compound; space group; case; measured; theory; remark; result
TaMo3N4; P-3m1; -; -; HSE; -; formation energy per atom -0.52 eV/atom
Cd₂SnSe₂Te; C2/m; -; -; DFT-LDA; -; DOS near EF (about ±0.4 eV) 0.189 states/eV per atom
InGa₃P₂Sb₂; P4̄m2; -; -; PET-OMAD-S (machine-learned potential); -; formation energy per atom -0.17 eV/atom
Al₄NAs₃; Amm2; +1% equibiaxial strain in (010); -; r2SCAN-L; -; cell volume per atom 19.4 Å³/atom
Zn₄Se₃SF₄; P1; -; -; r²SCAN; -; avg. distance from S to its 3 NNs 2.293 Å
MnFeAuAl3; I4/mmm; -; -; AM05; -; magnetic moment per atom 0.34 μ_B/atom
Rb₃K₃TeS₂Se₃; R3; uniaxial strain ε = +0.75% along [11̄00]; -; HSE; -; calculated band-gap energy 1.80 eV
MgGaBi; F4̄3m; -; -; mBJ; -; electron effective mass m* 0.16 m_e
CdZn₃S₃Se; Pmm2; -; -; WC; -; formation energy per atom -0.77 eV/atom
AuSnIn₂; Pm; fixed AuAgIn₂ cell; -; HSE; -; calculated band-gap energy 0.00 eV
fluorite ceria; -; +2% biaxial strain in (001), no Poisson relaxation; unstrained CeO2 (cubic fluorite, Fm-3m): smallest direct gap = 3.27 eV (powder, UV-vis absorption); HSE; -; calculated direct band gap 3.434 eV
ilmenite-type calcium stannate; -; -1% equibiaxial strain in (0001); "unstrained CaSnO3 (R-3): a = 5.487, c = 15.287 Å (diffraction); unstrained CaSnO3 (perovskite type, Pnma): density = 5.572 g/cm³ (X-ray cell volume)"; r²SCAN; -; "cell length a 5.447 Å; cell length c 15.44 Å; crystallographic density Dx 5.193 g/cc; ⟨dNN⟩ 2.092 Å; smallest first-neighbour distance of oxygen 2.046 Å; d_max from O to its first coordination shell 2.453 Å"
ScIr₂Ga; Fm3̄m; -; -; HSE; -; calculated band-gap energy 0.00 eV
magnesium tungstate; P2₁/c; -; MgWO4 (wolframite, P2/c): band gap = 4.06 eV (direct, optical absorption); HSE; -; calculated band-gap energy 6.67 eV
Mg₂SeTe; R3̄m; under uniaxial strain of +1% in the [11̄00] direction, other dimensions fixed; -; GGA-PBEsol; without LO-TO splitting; highest phonon wavenumber at q = 0 (without LO–TO splitting) 299 1/cm
SnCd₃S₂Se₂; R3m; -; -; HISS; doubtful; calculated direct band gap 1.724 eV
La₂Al₃Ga; Pmm2; fixed La₂Al₃Si cell; -; GGA-PBEsol; doubtful; DOS near EF (about ±0.2 eV) 0.739 states/eV per atom
Ta₃MoSiP₃; Amm2; -; -; HSE; -; calculated band-gap energy 0.00 eV
Ta₃NbGa₄; Cm; -; -; PET-MAD-S 1.6 (machine-learned potential); -; "modulus of rigidity (Hill average) 66.60 GPa; Hill-averaged Young's modulus 175.1 GPa; maximum zone-centre phonon frequency ω_max of the modelled cell 289.2 1/cm; enthalpy of mixing ΔH_mix from the Cmcm end members NbGa and TaGa -0.302 meV per atom; Poisson's ratio (Voigt–Reuss–Hill average) 0.314; polycrystalline P-wave velocity 4.604 km s⁻¹"
HgZn₂S₂Se; Imm2; -; -; PET-OMat-S (machine-learned potential); -; "modulus of rigidity (Hill average) 24.41 GPa; Hill-averaged Young's modulus 64.23 GPa; Poisson's ratio (Voigt–Reuss–Hill average) 0.315; polycrystalline P-wave velocity 4.018 km s⁻¹; aggregate shear-wave velocity VS 2.086 km s⁻¹; Debye temperature derived from elastic moduli 243.0 K"
La₂CuZnSi₂; P6̄m2; -; -; GGA-PBEsol; -; formation energy per atom -0.63 eV/atom
AlBN₂; Pmn2₁; external pressure of 8 GPa; -; DD-RSH-CAM; -; calculated band-gap energy 6.52 eV
MgNb₂Ti; P4/mmm; -; -; r²SCAN; -; "crystallographic density Dx 5.821 g/cc; ⟨dNN⟩ 2.780 Å; cell length a 2.780 Å; cell length c 9.524 Å; average distance from the Nb site to its 12 nearest neighbors 2.986 Å"
Ir₄Bi₄SeS₃; R3; -; -; PET-MAD-S 1.6 (machine-learned potential); -; formation energy per atom -0.34 eV/atom